CaMgCl4 (C2/m) / PBE+D3(BJ) / shear modulus (VRH average): 10.73 GPa / Hill-averaged Young's modulus: 27.14 GPa / E_mix (ref. MgCl2 and CaCl2, both P-3m1): 20.97 meV atom⁻¹ / isotropic Poisson ratio (VRH): 0.264
Cs2PbSnI4Br2 (Pmmm) / PBEsol / formation energy from the elements: -1.22 eV per atom
ordered InAs0.5Sb0.5 (100) surface (Pmn21), 9.1 Å film / PBE+D4 / theoretical smallest direct gap: 0.753 eV [measured: InAs0.5Sb0.5 (alloy, zinc blende, F-43m): band gap 0.11 eV (film, 5 K, magneto-infrared transmission)]
LaSO (110) surface (Cmce), 8.2 Å film / HSE06@PBE / theoretical smallest direct gap: 3.090 eV
ordered Cd0.5Hg0.5Te (110) surface (Pmc21), 8.0 Å film / PBEsol / E_surf: 0.18 J/m2
ordered Hf0.25Ti0.75Si (Pm), Sc substitutional on Hf, 1 in 4 / PBE / lattice parameter a: 5.082 angstrom / unit cell dimension b: 3.675 angstrom / c lattice constant: 6.661 angstrom / average bond length at the dopant site (7 nearest neighbors): 2.703 angstrom / volumetric strain based on volume per atom: 0.198 %
TiN (001) surface, 8.5 Å film / PBE / work function Φ: 2.79 eV [measured: TiN (Fm-3m): work function 3.74 eV]
C49 TiSi2 (Cmcm), (001) surface, 8.8 Å film / revPBE (remark: doubtful: it includes the strain energy of another functional's geometry) / E_surf: 1.48 J/m2
m-ZrO2, neutral vacant Zr site, 24-atom cell, O-rich / PBE (remark: doubtful: it includes the strain energy of another functional's geometry) / formation enthalpy: 5.90 eV
CoAl7 (010) surface (C2/m), 7.1 Å film / PW91 (remark: doubtful) / density of states N(E) averaged over approximately E_F ± 0.2 eV: 0.584 states/eV per atom
Hf3ZrC2N2 (Pmm2), O substitutional on N (next to 6 Hf), 12.5% O / MS2 / density of states N(E) averaged over approximately E_F ± 0.4 eV: 0.225 states/eV per atom
gamma-Si3N4 / PBE+D4 / theoretical maximum bandgap in the neighbourhood of the Fermi energy: 3.411 eV / theoretical HOMO-LUMO gap: 3.411 eV [measured: band gap 4.8 eV (cubic spinel, powder, soft X-ray absorption and emission spectroscopy)]
RuNiSi2 (P4/mmm), (110) surface, 6.2 Å film / RPBE / work function Φ: 4.51 eV
Ba2As2Se5 (P21), neutral As vacancy (site 1 of 4), 36-atom cell / LDA (remark: doubtful: the moment doesn't fit the electron count, so bands are partly filled on this k-mesh) / net μ_spin per cell: 0.621 μB / highest spin moment of any atom: 0.143 μB
RbLiS (100) surface (P4/nmm), 10.9 Å film / HSE06@PBE / E_vac − E_VBM: 4.62 eV
MgLaGa (P-62m) / PBE / V/N: 25.7 Å³ per atom [measured: volume 25.56 Å³/atom (diffraction)]
Ti3NbN4 (Cmmm), C substituting for N (next to 1 Nb and 5 Ti), 25% C / r2SCAN / lattice parameter a: 6.103 angstrom / unit cell dimension b: 8.638 angstrom / c lattice constant: 3.035 angstrom / average bond length at the dopant site (6 nearest neighbors): 2.127 angstrom / volumetric strain based on volume per atom: 1.571 %
bcc Fe (Im-3m), (111) surface, 5.6 Å film / PET-OMat-S (machine-learned potential) / E_surf: 2.78 J/m2 [measured: Fe (Im-3m): mean surface energy 1.95 J/m²]
ordered Sc0.75In0.25N (Pmmm), Zn substitutional on In, 1 in 4 / PET-OMat-S (machine-learned potential) / substitution energy E_sub: 0.51 eV
LiAgTa2O6 (R3), neutral Ta-on-Ag antisite, 40-atom cell / PBEsol (remark: doubtful: the moment doesn't fit the electron count, so bands are partly filled on this k-mesh) / theoretical maximum bandgap in the neighbourhood of the Fermi energy: 1.521 eV / theoretical HOMO-LUMO gap: 0.000 eV
ordered Zr0.25Ti0.75O2 (010) surface (Cmmm), 10.0 Å film / PBE0 / theoretical smallest direct gap: 3.762 eV
LiF, (001) film, about 10 Å thick, with Ag for the outermost Li / PBEsol / mean nearest-neighbour (NN) spacing: 2.081 angstrom / vertical height h between the lowest and highest atoms: 10.46 angstrom / separation between a replacement atom and the closest atom in the rest of the thin film: 2.287 angstrom
cubic ZrN (001) surface, 11.4 Å film / r2SCAN / density of states N(E) averaged over approximately E_F ± 0.2 eV: 0.314 states/eV per atom
GeSi4C (11-20) surface (P3m1), 3.6 Å film / r2SCAN / EA: 4.47 eV